Computed values

revPBE predicts that Mo$_{2}$Co (Fm$\bar{3}$m, cubic) (remark: not the ground state) has a calculated band gap of 0.0 eV.

LDA gives Sr2TiRuO6 (I4/m) (+2.4% biaxial strain in the (001) plane, other dimensions held) a calculated band gap of 0.0 eV.

Experiment gives Mg0.25Zn0.75O (alloy, wurtzite, P63mc) a band gap of 3.8 eV (film, 300 K, optical absorption). PBE0@PBE gives ordered Mg$_{0.25}$Zn$_{0.75}$O (P3m1, trigonal) (biaxially strained by -2.4% in the (11$\bar{2}$0) plane) a calculated band gap of 3.8 eV.

PBEsol gives ordered LiTa$_{0.5}$Nb$_{0.5}$O$_{3}$ (R3, rhombohedral) (biaxially strained by +2.25% in the (10$\bar{1}$0) plane) a calculated band gap of 4.0 eV.

Measurements on HfSe2 (P-3m1) find a band gap of 1.1 eV. r²SCAN gives CdI2-type HfSe$_{2}$ a calculated band gap of 0.6 eV.

HSE06@PBE gives a 2D slab of ordered GeS$_{0.5}$Se$_{0.5}$ (uniaxial strain of +0.5% in the sheet plane, transverse to the shortest primitive vector) a calculated band gap of 1.4 eV.

HSE06 gives InGa4P5 (I-4m2) a calculated band gap of 2.2 eV.

In experiments on KTa0.5Nb0.5O3 (alloy), the band gap is 3.6 eV. rSCAN predicts that ordered KTa$_{0.5}$Nb$_{0.5}$O$_{3}$ (P4/mmm, tetragonal) has a calculated band gap of 2.0 eV.

PBE gives TaTiSi$_{2}$ (R$\bar{3}$m, rhombohedral) a calculated band gap of 0.0 eV.

HSE06@PBE gives ordered W$_{0.5}$Mo$_{0.5}$O$_{3}$ (P4/nmm, tetragonal) (biaxially strained by +1% in the (110) plane) a calculated band gap of 1.4 eV.

PBE predicts that AlBAs$_{2}$ (R3m, rhombohedral) has a calculated band gap of 0.4 eV.

HSE06 gives ordered AlP$_{0.5}$As$_{0.5}$ (P3m1, trigonal) (+1.2% shear, axes [0001] and [1$\bar{1}$00]) a calculated band gap of 2.3 eV.

MS2 gives a sheet of HfZrSe2Te2 a calculated band gap of 0.0 eV.

PBEsol predicts that ordered KCl$_{0.5}$Br$_{0.5}$ (R$\bar{3}$m, rhombohedral) has a calculated band gap of 4.5 eV.

As measured, Ga0.2Al0.8Sb (alloy, F-43m) has a band gap of 1.49 eV (300 K, cast ingot, p-type 8.6e17 to 2.8e18 cm-3, optical). r²SCAN gives ordered Ga$_{0.2}$Al$_{0.8}$Sb (Imm2, orthorhombic) (biaxially strained by -0.75% in the (100) plane) a calculated band gap of 1.2 eV.

In the lab, TiO2 (phase not stated) shows a band gap of 3.15 eV (approximate). HSEsol predicts that TiO$_{2}$ (P6$_{2}$22, hexagonal) has a calculated band gap of 4.8 eV.

vdW-DF2 gives ordered Cd$_{0.5}$Zn$_{0.5}$Ga$_{2}$O$_{4}$ (F$\bar{4}$3m, cubic) (in the CdZnIn$_{4}$O$_{8}$ lattice) a calculated band gap of 0.7 eV.

PBE+D4 predicts that BiSbO$_{2}$Te$_{2}$ (Cmmm, orthorhombic) (under 3 GPa pressure) has a calculated band gap of 0.0 eV.

HSE06@PBE predicts that Al2 Lu1 O6 Y1 (P-3m1, No. 164) (+1.6% biaxial strain in the (0001) plane, other dimensions held) has a calculated band gap of 5.1 eV.

PBEsol gives gamma-TiCu (P4/nmm) (-1% biaxial strain in the (100) plane) a calculated band gap of 0.0 eV.

HSEsol gives HfZrTi2Se8 (Pmm2) (+5.4% shear strain between [100] and [010]) a calculated band gap of 0.4 eV.

HSEsol predicts that PbZrN$_{2}$ (P3m1, trigonal) (under 4.5 GPa pressure) has a calculated band gap of 1.1 eV.

r²SCAN predicts that SrAlGeH (P3m1, trigonal) has a calculated band gap of 1.0 eV.

Experimentally, In0.5Ga0.5N (alloy, wurtzite, P63mc) has a band gap of 1.75 eV (film, 295 K, optical absorption). PBEsol gives InGaN2 (P3m1) (+2.4% biaxial strain in the (0001) plane) a calculated band gap of 0.2 eV.